DFT results

compound  space group  system  method  remark  result  experiment
MnCoCuPb  F-43m, cubic  -  PBEsol  -  DOS within ~0.2 eV of EF 0.815 states/eV per atom; average vF 3.544 10⁵ m/s; degree of spin polarisation around EF -29.88 %; maximum site-projected spin moment 3.374 μB  -
W4Se5Te3  Cm, monoclinic  -0.75% [001] uniaxial strain  PBE+D3(BJ)  -  longest center-to-vertex distance in the Te coordination polyhedron 2.719 angstrom; mean transverse strain ε_trans 0.126 %  -
cubic perovskite SrCoO3  Pm-3m  spins ferromagnetic  MS2  -  cell volume per atom 10.9 Å³ per atom  SrCoO3 (Pm-3m): volume 11.23 Å³/atom (diffraction)
Sb2Ge3O9  -  2D slab, uniaxial strain of +1% in the sheet plane, transverse to the shortest primitive vector  r²SCAN  -  lateral strain ε_lat (in-plane) 0.191 %  -
monoclinic sodium carbonate  -  +1% [001] uniaxial strain  PBEsol  -  cell volume per atom 11.5 Å³ per atom  unstrained Na2CO3 (C2/m): volume 11.39 Å³/atom (110 K, diffraction)
CoFe  R-3m, rhombohedral  +1.5% [0001] uniaxial strain  PBE  -  DOS within ~0.2 eV of EF 1.071 states/eV per atom; average vF 2.967 10⁵ m/s; degree of spin polarisation around EF -53.84 %; maximum site-projected spin moment 2.443 μB  unstrained Fe0.5Co0.5 (alloy): ordered moment 2.9 μB (for Fe, neutron diffraction)
indium oxide  P3121, trigonal  +1% biaxial (11-20) strain at constant perpendicular cell length  RPBE  doubtful  reciprocal of the direction-averaged inverse hole effective mass 2.027 m_0  -
zinc-blende SiGe  -  -  PBEsol  -  a-axis lattice constant 5.557 angstrom; mass per unit volume 3.899 g/cm³; average nearest-neighbor distance 2.406 angstrom  -
ilmenite NaBiO3  R-3  +5.4% shear strain between [11-20] and [1-100]  PBEsol  -  electron effective mass 0.35 m_0  -
SnSi4C5  P3m1  at 3 GPa  PBE  -  volumetric strain -1.537 %  -
InGa2Al2As5  Cm, monoclinic  +2% [010] uniaxial strain  r²SCAN  -  theoretical electronic band gap 0.94 eV  -
1T-manganese ditelluride  -  -  rev-vdW-DF2  -  cell volume per atom 25.1 Å³ per atom  MnTe2 (Pa-3): volume 27.89 Å³/atom (diffraction)